Computed values

We ran DFT-HSE06 on SiC (#160) and found that its calculated band gap is 1.24 eV. Experimentally, SiC (6H, P63mc) has a band gap of 3.0 eV (indirect).
We ran HSE06@PBE on a (11$\bar{2}$0)-oriented SrSnMoO$_6$ surface (#149) (8.0 Å film) and found that its calculated band gap is 3.37 eV.
We ran DFT-HSE06 on a (10$\bar{1}$1)-oriented Sc$_2$O$_3$ surface (#167) (8.8 Å film) and found that its calculated band gap is 5.03 eV. As measured, bulk Sc2O3 (Ia-3) has a band gap of 6.3 eV.
When a (0001)-oriented ilmenite-type LiNbO$_3$ surface (#148) (14.2 Å film) is calculated with PBE+D2, the calculated band gap is 4.03 eV. Measurements on bulk LiNbO3 (trigonal, R3c) find a band gap of 4.0 eV.